DFT results

CaTeO4 in Pbcn, N substituting for O (next to 2 Te), 1 in 32 by PBEsol (remark: doubtful) → calculated largest eigenvalue gap in the neighborhood of the Fermi level 1.597 eV
Ge1 Sc2 Se4 in R3m, Li_i^{×}, 28-atom cell by HSE06 → calculated largest eigenvalue gap in the neighborhood of the Fermi level 0.439 eV, calculated energy separation between the highest filled and lowest empty states 0.000 eV
Zn5S2SeTe2 in Cm, neutral S vacancy (site 1 of 2), 30-atom cell by HSE06 → calculated largest eigenvalue gap in the neighborhood of the Fermi level 2.387 eV, calculated energy separation between the highest filled and lowest empty states 2.387 eV
ordered AlP0.25Sb0.75 in R3m by DD-r2SCANH+SOC → calculated largest eigenvalue gap in the neighborhood of the Fermi level 0.955 eV, calculated energy separation between the highest filled and lowest empty states 0.955 eV
Cu2 O2 Sc1 Se2 Y1 in P4mm by HSE06 → calculated largest eigenvalue gap in the neighborhood of the Fermi level 2.188 eV, calculated energy separation between the highest filled and lowest empty states 2.188 eV
Ca2 Hg1 I4 in R-3m, Ag_Hg, 1 in 4 by HSE06 → calculated largest eigenvalue gap in the neighborhood of the Fermi level 1.926 eV, calculated energy separation between the highest filled and lowest empty states 0.000 eV
ordered Sn0.2Ge0.6Si0.2 in Cm, Al_Ge (site 4 of 6), 1 in 18 by r2SCAN+rVV10 → calculated largest eigenvalue gap in the neighborhood of the Fermi level 0.383 eV, calculated energy separation between the highest filled and lowest empty states 0.000 eV
Ag2 Cd1 Ge1 S4 in Pna21 by PBEsol → calculated largest eigenvalue gap in the neighborhood of the Fermi level 0.737 eV, calculated energy separation between the highest filled and lowest empty states 0.737 eV [experiment: band gap 2.32 eV (UV/vis/NIR diffuse reflectance)]
As2 Ga4 In3 P5 in Cm by vdW-DF-cx → calculated largest eigenvalue gap in the neighborhood of the Fermi level 0.299 eV, calculated energy separation between the highest filled and lowest empty states 0.299 eV
zircon-type scandium vanadate, W_V, 1 in 6 by HSE06 → calculated largest eigenvalue gap in the neighborhood of the Fermi level 4.019 eV, calculated energy separation between the highest filled and lowest empty states 0.000 eV [experiment: undoped ScVO4 (I41/amd): optical gap 3.49 eV (77 K, lowest band of the luminescence excitation spectrum)]
perovskite YGaO3 by RS-DDH → calculated largest eigenvalue gap in the neighborhood of the Fermi level 6.468 eV, calculated energy separation between the highest filled and lowest empty states 6.468 eV
Ge2 Mg1 Na4 Se6 in C2 by mBJ → calculated largest eigenvalue gap in the neighborhood of the Fermi level 2.775 eV, calculated energy separation between the highest filled and lowest empty states 2.775 eV [experiment: band gap 2.53 eV]
Ca1 O3 Pd1 in Cmcm, v_Ca^{×}, 30-atom cell by PBEsol → calculated largest eigenvalue gap in the neighborhood of the Fermi level 0.594 eV, calculated energy separation between the highest filled and lowest empty states 0.000 eV
ordered CuIn0.5Ga0.5S2 in I-42m, Ag_Cu, 25% Ag by r2SCAN → calculated largest eigenvalue gap in the neighborhood of the Fermi level 0.558 eV, calculated energy separation between the highest filled and lowest empty states 0.558 eV
Ag6Mo2O7F3Cl in P3m1, H substituting for O (site 2 of 3), 1 in 14 by DD-r2SCANH (remark: doubtful) → calculated largest eigenvalue gap in the neighborhood of the Fermi level 3.018 eV
Cu2ZnGeS2Se2 in Fmm2, neutral Ar interstitial, 40-atom cell by mBEEF → calculated largest eigenvalue gap in the neighborhood of the Fermi level 0.595 eV, calculated energy separation between the highest filled and lowest empty states 0.595 eV [experiment: Cu2ZnGeS2Se2 (alloy, I-4): band gap 1.69 eV (film, external quantum efficiency edge)]
Br1 F3 Rb1 Sb1 in P-1 by HISS → calculated largest eigenvalue gap in the neighborhood of the Fermi level 5.255 eV, calculated energy separation between the highest filled and lowest empty states 5.255 eV
KTlSe3 in Cmc21 by HSE06 → calculated largest eigenvalue gap in the neighborhood of the Fermi level 1.077 eV, calculated energy separation between the highest filled and lowest empty states 1.077 eV
Cr1 Cu2 Se4 in I-42m by r2SCAN+rVV10 → calculated largest eigenvalue gap in the neighborhood of the Fermi level 0.219 eV, calculated energy separation between the highest filled and lowest empty states 0.219 eV
I7 Ta3 Te1 in P63mc by PBE0 → calculated largest eigenvalue gap in the neighborhood of the Fermi level 1.918 eV, calculated energy separation between the highest filled and lowest empty states 1.918 eV
Al6 As3 Ga1 P4 in Imm2 by PBE0-1/3 → calculated largest eigenvalue gap in the neighborhood of the Fermi level 2.934 eV, calculated energy separation between the highest filled and lowest empty states 2.934 eV
Ba3 Nb2 O9 Sr1 in P-3m1, Cr_Nb, 1 in 4 by r2SCAN (remark: doubtful) → calculated largest eigenvalue gap in the neighborhood of the Fermi level 0.586 eV
Sn2Bi3InSe8 in C2/m, S substituting for Se (next to 3 Bi), 12.5% S by HSE06 → calculated largest eigenvalue gap in the neighborhood of the Fermi level 0.788 eV, calculated energy separation between the highest filled and lowest empty states 0.788 eV
2H-copper aluminum oxide, Pb_Al, 25% Pb by LDA → calculated largest eigenvalue gap in the neighborhood of the Fermi level 0.305 eV, calculated energy separation between the highest filled and lowest empty states 0.000 eV